First-principles data

With PET-OMat-S+D3(BJ) (machine-learned potential), we obtain for an aluminum-on-germanium substitution (4-fold site) in cubic spinel germanium nitride (1-in-12 replacement) a substitution energy of -1.30 eV.
Calculations on Hf2ZrC3 (Immm) with PBEsol yield a unit-cell parameter a of 3.276 Å, a b-axis lattice constant of 4.633 Å, a c-axis length of 9.830 Å, a crystallographic density D_x of 10.78 g/cm³, a mean nearest-neighbour (NN) spacing of 2.311 Å and a closest atom–atom distance of 2.309 Å.
With PBE, we obtain for post-perovskite calcium iridate a unit-cell parameter a of 3.216 Å, a b-axis lattice constant of 9.864 Å, a c-axis length of 7.361 Å, a crystallographic density D_x of 7.973 g/cm³, a mean nearest-neighbour (NN) spacing of 2.090 Å and an average distance d_avg from O to the 2 nearest atoms of 2.039 Å. When it is measured, a = 3.146, b = 9.864, c = 7.299 Å (powder X-ray diffraction, on the paper's own axes).
With PBEsol, we obtain for Na3PN2O6 (Imm2) an average distance d_avg from P to the 2 nearest atoms of 1.520 Å.
Calculations on a 2D sheet of ZrSSe (P3m1) (1L) with rev-vdW-DF2 yield a formation energy of -1.48 eV atom⁻¹.
With PBEsol, we obtain for Cu3VSeS3 (R3m) a hole conductivity effective mass (directional harmonic mean) of 0.632 mₑ and an alloy formation enthalpy from the P-43m parent compounds Cu3VSe4 and Cu3VS4 of -2.308 meV/atom.
With PBEsol, we obtain for Bi substituting for Sn in Sc2ZnSnO6 (R3) (1 in 4) a total spin moment m_s of the cell of 1 μ_B and a maximum spin magnetic moment on a single atom of 0.157 μ_B.
With PBEsol, we obtain for a neutral N-on-C antisite in Nb2CN (Imm2) (32-atom cell) a DOS near E_F (about ±0.4 eV) of 0.465 states/eV per atom.
With PBEsol, we obtain for Fe2PtNi9 (Cmmm) a crystallographic density D_x of 10.53 g/cm³, a mean nearest-neighbour (NN) spacing of 2.448 Å, a unit-cell parameter a of 5.005 Å, a b-axis lattice constant of 15.01 Å, a c-axis length of 3.507 Å and an average distance d_avg from Fe to the 12 nearest atoms of 2.474 Å.
Calculations on a silicon-on-indium substitution in wurtzite indium phosphide (1-in-18 replacement) with PET-OMat-S (machine-learned potential) yield a substitution energy of 0.47 eV.
Calculations on W2Re2S4TeSe3 (Pm) with PBE+D3(BJ) yield a formation energy of -0.44 eV atom⁻¹.
Calculations on a (100)-oriented surface of rammelsbergite (nickel diarsenide) (Pnnm) (film thickness 4.7 Å) with PBE yield a DOS near E_F (about ±0.2 eV) of 0.629 states/eV per atom.
Calculations on a neutral Pt vacancy (next to 8 Al, 5 Pt and 1 Ru) in Ru2Pt2NiAl5 (P4mm) (40-atom cell) with PBE yield an average outward relaxation of the first-neighbor shell around the defect of -0.043 Å and a displacement d_max of the most displaced host atom of 0.098 Å.
Calculations on a (111)-oriented surface of cuprite (copper(I) oxide) (film thickness 9.9 Å) with PBE+U yield an electron affinity of 4.23 eV. In the lab, Cu2O (Pn-3m) shows an electron affinity of 3.1 eV (approximate value).
Calculations on a silver-on-cadmium substitution in Li2AuCd (Fm-3m) (1-in-8 replacement) with PBEsol yield a DOS near E_F (about ±0.4 eV) of 0.285 states/eV per atom.
With SevenNet-0 (machine-learned potential), we obtain for SnPb3Se2S2 (Pmm2) a θ_D from elastic constants of 139.2 K.
With PBE, we obtain for the Ge3Si(11-20) surface (P3m1) (12.0 Å layer with hydrogen surface passivation) a nucleus-to-nucleus film thickness excluding hydrogen atoms of 10.03 Å and a smallest separation between two non-hydrogen atoms of 2.414 Å.
With r2SCAN, we obtain for Al5P4As (Imm2) a formation energy of -0.72 eV atom⁻¹.
Calculations on InGa2Al3N6 (P3m1) with HSE06@PBE yield a theoretical maximum gap around the Fermi energy of 2.358 eV and a theoretical gap between the highest occupied and lowest unoccupied levels of 2.358 eV.
With PBE+D3(BJ), we obtain for a neutral selenium monovacancy (next to 3 Ga) in InGaSeTe (P3m1) (32-atom supercell, referenced to the pure elements) an energy of formation of 2.69 eV.
With LDA, we obtain for a neutral C interstitial in WMoN2 (P3m1) (36-atom cell) a DOS near E_F (about ±0.4 eV) of 0.454 states/eV per atom.
Calculations on a 2D sheet of CdI2-type tin diselenide (number of layers: 3) with PBE0@PBE yield a VBM depth below vacuum of 6.73 eV.
Calculations on cubic perovskite RbZnF3 (Pm-3m) with r2SCAN yield a unit-cell parameter a of 4.107 Å. Experiment gives it a = 4.11 Å (cubic perovskite, low-temperature phase).
With rigid-ion Morse (force field), we obtain for the (010) surface of SnGeO4 (Cmmm) (6.6 Å film) a surface energy γ of 1.78 J m-2.
Calculations on the (110) surface of PbBi (P4/mmm) (7.5 Å film) with PBE yield a surface energy γ of 0.35 J m-2.
Calculations on a 2D sheet of BiScInSbTe6 with PW91 yield a theoretical band-gap energy of 0.24 eV.
With PBEsol+D3, we obtain for the AlGaPAs(010) surface (Pmc2_1) (film thickness 20.4 Å) a theoretical band-gap energy of 0.95 eV.
With EAM (force field), we obtain for WCoMo2 (C2/m) a volume per atom of 15.1 A^3/atom.
Calculations on a neutral oxygen monovacancy (site 4 of 5) in KLi4NbO5 (P-1) (44-atom supercell, referenced to the pure elements) with PBEsol yield an energy of formation of 6.19 eV.
With PBEsol, we obtain for Cl substituting for S in CuS2 (Pa-3) (1 in 16) a unit-cell parameter a of 5.738 Å, a mean shortest interatomic distance from the doping site of 2.136 Å and a per-atom volume change ΔV/V_0 of 0.936 %.
Calculations on a (110)-oriented surface of Cu (copper) (Fm-3m) (film thickness 3.8 Å) with MACE-MPA-0 (machine-learned potential) yield a surface energy γ of 1.53 J m-2. As measured, Cu (Fm-3m) has a mean surface energy of 1.725 J/m².
Calculations on a neutral aluminum monovacancy (next to 3 N and 1 P) in Al3NP2 (P3m1) (24-atom supercell, referenced to the pure elements) with PBE+D3 (remark: doubtful: it includes the strain energy of another functional's geometry) yield an energy of formation of 4.64 eV.